Experimentally, Cu2ZnGeSe4 (I-42m) has a = 5.61, c = 11.046 Å (diffraction). We ran r²SCAN+D3 on stannite Cu2ZnGeSe4 and found that its a is 5.545 Å and its c is 11.129 Å.
In experiments on LiSrBO3 (P21/c), a = 6.476, b = 6.684 Å (diffraction, on the paper's own axes). When LiSrBO3 (space group #14) is calculated with DFT (PBEsol), the a is 6.498 Å, the unit-cell edge length b is 6.645 Å, the c is 7.724 Å and the β is 123.30 °.
When Ag8SnSe6 (Pmn21) is measured, a = 7.917, b = 7.822, c = 11.045 Å (diffraction, on the paper's own axes). We ran r2SCAN meta-GGA on Ag8SnSe6 (space group Pmn21) (remark: it relaxed far from the starting structure) and found that its a is 8.067 Å, its unit-cell edge length b is 7.845 Å and its c is 11.031 Å.
We ran revPBE on tetragonal Pb3O4 and found that its calculated lowest direct bandgap is 1.19 eV.
As measured, CoO (Fm-3m) has a highest zone-centre phonon of 335.2 cm⁻¹ (295 K, infrared reflectivity). We ran vdW-DF3-opt2 on cubic CoO (space group #225) (remark: without LO-TO splitting) and found that its maximum zone-center phonon frequency (no LO-TO splitting) is 374 1/cm.
Experimentally, CaCl2 (Pnnm) has a formation enthalpy of -2.746 eV/atom. We ran PBE0 on orthorhombic CaCl2 (space group #58) and found that its E_form is -2.59 eV/atom.
When ZrCo (Pm-3m) is measured, a = 3.194 Å (diffraction). When B2 ZrCo is calculated with B3LYP, the a is 3.260 Å.
Measurements on RuGa2 (Fddd) find an optical gap of 0.85 eV (298 K). When RuGa2 (space group #70) is calculated with r²SCAN0, the calculated band-gap energy is 1.34 eV.
Measurements on NbO2 (I41/a) find a bulk modulus of 236 GPa (distorted rutile (alpha), single crystal, ultrasonic measurements). We ran PBE+D3 on distorted-rutile NbO2 (space group #88) and found that its incompressibility is 222 GPa.
In experiments on BiCu3S3 (P212121), the highest zone-centre phonon is 331 cm⁻¹ (film, Raman). We ran PBE+D3 on wittichenite (BiCu3S3) (remark: it relaxed far from the starting structure; without LO-TO splitting) and found that its maximum zone-center phonon frequency (no LO-TO splitting) is 362 1/cm.
We ran rev-vdW-DF2 on GaV4S8 (space group F-43m) and found that its E_form is -1.01 eV/atom.
We ran r2SCAN meta-GGA on tetragonal CsAuCl3 perovskite (space group #139) and found that its E_form is -1.27 eV/atom.
Experiment gives AuTeI (P21/c) an optical gap of 0.9 eV (approximate value, spectral reflectance). We ran r²SCANh on AuTeI (space group #14) (r2SCAN+rVV10 optimized structure) and found that its calculated band-gap energy is 1.47 eV.
When tetragonal WB is calculated with revTPSS, the elastic stiffness coefficient c33 is 626 GPa, the elastic stiffness coefficient c44 is 247 GPa and the elastic stiffness coefficient c66 is 281 GPa.
In the lab, C (Fd-3m) shows an electronic permittivity of 5.7 (diamond, square of refractive index). We ran DFT-LDA on diamond (C) and found that its high-frequency dielectric constant is 5.77.
We ran DFT-LDA on GdIr2 (space group Fd-3m) and found that its spin moment at the Gd site is 6.95 μB.
Measurements on CoB (Pnma) find a = 5.25, b = 3.042, c = 3.956 Å (powder X-ray diffraction, on the paper's own axes). When CoB (space group #62) is calculated with DFT (PBEsol), the a is 5.079 Å, the unit-cell edge length b is 3.050 Å and the c is 3.882 Å.
We ran BLYP on Na3Li(SO4)2·6H2O (space group #161) and found that its E_form is -1.33 eV/atom.
When KInS2 (C2/c) is measured, the volume is 27.91 Å³/atom (diffraction). We ran r²SCAN+D4 on KInS2 (space group #15) and found that its atomic volume is 28.0 Å³ per atom.
We ran B3LYP on RbAuI3 (space group #12) (remark: it relaxed far from the starting structure) and found that its calculated lowest direct bandgap is 1.96 eV.
When V5O9 (P-1) is measured, the band gap is 0.2 eV. We ran HSEsol on Magnéli phase V5O9 (space group P-1) and found that its calculated lowest direct bandgap is 1.37 eV.
We ran HSE06+D3 on GdFe3(BO3)4 (space group R32) and found that its calculated lowest direct bandgap is 3.83 eV.
As measured, SbTeI (C2/m) has a = 13.698, b = 4.229, c = 9.191 Å (monoclinic, single crystal, single-crystal XRD, on the paper's own axes). We ran optB86b-vdW on SbTeI (space group C2/m) and found that its a is 13.789 Å, its unit-cell edge length b is 4.244 Å, its c is 9.252 Å and its β is 128.54 °.
Measurements on CuGaTe2 (I-42d) find a = 6.013, c = 11.92 Å (chalcopyrite). We ran vdW-DF3-opt2 on chalcopyrite CuGaTe2 (space group #122) and found that its a is 6.048 Å and its c is 12.077 Å.
When CrSi (space group P213) is calculated with BEEF-vdW, the magnetic moment is 0.31 μB/atom.
Experiment gives V4O7 (P-1) a formation enthalpy of -631 kcal/mol (298 K). When Magnéli phase V4O7 is calculated with revTPSS, the E_form is -2.37 eV/atom.
Experimentally, TaAl3 (I4/mmm) has a volume of 15.75 Å³/atom (293 K, diffraction). We ran vdW-DF-cx on D022 TaAl3 (space group I4/mmm) and found that its atomic volume is 15.7 Å³ per atom.
When IrSe2 (space group #62) is calculated with r²SCAN+D4, the E_form is -0.42 eV/atom.
Measurements on Fe3Si (Fm-3m) find a Debye temperature of 501 K (from elastic constants at 0 K). When D03 Fe3Si is calculated with vdW-DF2, the longitudinal sound velocity is 6.42 km/s, the shear-wave speed is 3.29 km/s and the ΘD is 476 K.
We ran rev-vdW-DF2 on CrF2 (space group #14) (remark: in its own antiferromagnetic order) and found that its magnetic moment is 0.00 μB/atom.
Measurements on Si3N4 (amorphous) find a Debye temperature of 985 K. We ran r²SCAN0 on gamma-Si3N4 (space group Fd-3m) and found that its ΘD is 1371 K.
When Ba5Ta4O15 (P-3m1) is measured, the static permittivity is 30 (ceramic, at microwave frequencies). We ran DFT (PBEsol) on hexagonal perovskite Ba5Ta4O15 and found that its static εr is 40.0.